Computed values

Compound	Space group	System	Method	Remark	Result	lab value
TaNbN2	C2	-1.2% uniaxial strain along [100]	LDA	-	calculated energy band gap 0.40 eV	-
cubic perovskite strontium hafnate	-	-	PET-MAD-S 1.6 (machine-learned potential)	-	lowest optical phonon frequency at Γ (imaginary shown as negative) -25.56 1/cm	-
rhombohedral ordered LuGa$_{0.5}$Al$_{0.5}$O$_3$	R3, No. 146	-	HSE06	-	calculated direct band gap 6.140 eV	-
rhombohedral Sb$_{16}$Te$_3$	R-3m, No. 166	+2% (0001) biaxial strain	LDA	-	near-Fermi-level density of states (DOS, window half-width ≈ 0.4 eV) 0.227 states/eV per atom	-
Ti3Cr3Al2C4	P-3m1	on the lattice of Ti3Ta3Al2C4	PBE	-	magnetic moment 0.32 μB per atom	-
cubic InPrPt$_4$	F-43m, No. 216	-	PBEsol	-	near-Fermi-level density of states (DOS, window half-width ≈ 0.2 eV) 1.718 states/eV per atom; spin polarization around the Fermi energy 71.60 %; max. atomic spin moment m$_s$ 1.827 μB	-
trigonal C$_2$Cs$_2$Pt	P-3m1, No. 164	+4.5% axial strain in the [0001] direction	PBE	doubtful	electron band mass 0.50 m_e	-
FeCoNi2B2	Fmm2	-	PET-OMat-S (machine-learned potential)	-	average volume per atom 8.8 Å³ per atom	-
orthorhombic AlBN$_2$	Amm2, No. 38	-	HSE06@PBE	-	calculated energy band gap 3.75 eV	-
tetragonal GeS$_4$Sb$_2$	I-4m2, No. 119	-	r2SCAN	-	ΔE$_f$ -0.16 eV/atom	-
Mg2Pb	Fm-3m	-	r2SCAN+D3(BJ)	-	ν$_H$ 0.203; longitudinal acoustic velocity (polycrystalline average) 4.035 km/s; polycrystalline transverse sound velocity 2.465 km/s; elastic Debye temperature θ$_D$ 273.6 K	Poisson's ratio = 0.21, Debye temperature = 244 K
hexagonal lanthana	P6/mmm, No. 191	-	WC	-	calculated energy band gap 1.43 eV	La2O3 (P-3m1): band gap = 6.0 eV (approximate)
wurtzite indium(III) antimonide	-	-	PBE	-	lattice parameter a 4.662 angstrom; c lattice constant 7.670 angstrom; mass density 5.443 g/cm³; mean distance to the closest neighbouring atom 2.860 angstrom; shortest Sb–neighbor distance in the first coordination shell 2.860 angstrom; distance from Sb to its farthest first-shell neighbor 2.869 angstrom	InSb (F-43m): density = 5.775 g/cm³ (298 K); InSb (P63mc): a = 4.571, c = 7.522 Å (nanostructure, X-ray diffraction)
MoReSe$_4$	-	two-dimensional structure, strained +3% along both in-plane axes	PBEsol	-	near-Fermi-level density of states (DOS, window half-width ≈ 0.2 eV) 0.559 states/eV per atom; E(ε) − E(0) 17.12 meV atom⁻¹; average in-plane stress σ$_{2D}$ (+ tensile, − compressive) 2.811 N/m	-
tetragonal OSYb$_2$	P4/mmm, No. 123	-	MACE-MPA-0+D3(BJ) (machine-learned potential)	without LO-TO splitting	highest optical phonon frequency at Γ 321 1/cm	-
tetragonal BiMg$_2$Rb$_2$Sb	P4mm, No. 99	+1% axial strain in the [001] direction	HSE06@PBE	-	calculated direct band gap 1.213 eV	-